DFT results

Q: What does DFT-PBE give for Sn2SiGe3 [#156]?
A: The volume is 27.2 Å^3/atom.

Task: estimate the MACE-MPA-0 (machine-learned potential) result for goethite (HFeO2) [#62] ([100] axis strained uniaxially by +1%).
Answer: elastic strain energy 0.502 meV/atom and uniaxial stress (tension positive) 1.761 GPa

Task: estimate the RPBE result for fluorite-type AuAl2.
Answer: volume 19.0 Å^3/atom
In the lab, it shows a volume of 18.00 Å³/atom (diffraction).

Q: What does GW (G₀W₀@PBE) give for ZrO2 [#137]?
A: The calculated band gap is 5.52 eV.
As measured, ZrO2 (P42/nmc) has a band gap of 5.8 eV (tetragonal).

Task: estimate the DFT-PBE result for Pt2Te2SeS [Pm].
Answer: average Pt-site bond length (6 nearest neighbors) 2.609 Å

Q: What does r2SCAN+rVV10 give for WMo3Te8 [#44] (external pressure of 3 GPa)?
A: The length of lattice vector a is 3.501 Å, the cell parameter along the b axis is 27.33 Å, the unit-cell parameter c is 6.063 Å, the ρ is 8.546 g/cm³, the mean NN distance is 2.708 Å and the min. W–1NN distance is 2.709 Å.

Q: What does DFT-r2SCAN give for Sn2TiTaO6 [#25] (biaxially strained by +1% in the (001) plane)?
A: The volume is 13.2 Å^3/atom.

Task: estimate the DFT-PBE result for GeSi5N8 [#6] ([001] axis strained uniaxially by -0.75%).
Answer: longest Ge–neighbour distance in the first coordination sphere 1.846 Å and avg. transverse strain εT 0.209 %

Q: What does DFT-PBEsol give for Sc2AlIn3N6 [#12] ([100]–[010] shear strain: +2.25%)?
A: The calculated minimum vertical band gap is 2.247 eV.

Task: estimate the PET-OMAD-S (machine-learned potential) result for In2SbBi [#160] (biaxially strained by +1.6% in the (0001) plane).
Answer: elastic strain energy 4.421 meV/atom and ⟨σ∥⟩ (tension positive) 1.218 GPa

Q: What does GFN1-xTB (tight binding) give for willemite-II Si3N4 (uniaxial strain ∥ [111]: +2.4%, transverse dimensions constant) (remark: doubtful)?
A: The mh* (harmonic average over directions) is 2.446 m₀.

Q: What does DFT-r2SCAN give for HfZr3O8 [#12] (external pressure of 8 GPa)?
A: The length of lattice vector a is 11.79 Å, the cell parameter along the b axis is 3.556 Å, the unit-cell parameter c is 6.159 Å, the ρ is 7.575 g/cm³, the mean NN distance is 2.169 Å and the min. Hf–1NN distance is 2.159 Å.

Task: estimate the CHGNet 0.3.0 (machine-learned potential) result for WCo3PtNi3 [#115] ([110] axis strained uniaxially by -1%).
Answer: elastic strain energy 0.609 meV/atom and uniaxial stress (tension positive) -1.670 GPa

Q: What does PBEsol0 give for Li3SbO4 [P-43m]?
A: The calculated band gap is 5.77 eV.

Q: What does DFT-PBEsol give for B2 TiRu [#221] (external pressure of 1.5 GPa)?
A: The volume is 14.0 Å^3/atom.
As measured, TiRu (Pm-3m) at ambient pressure has a volume of 14.42 Å³/atom (diffraction).

Task: estimate the MS2 result for Cs2AlGaS4 [#5] (biaxially strained by +1.2% in the (001) plane).
Answer: electron effective mass m* 0.43 m₀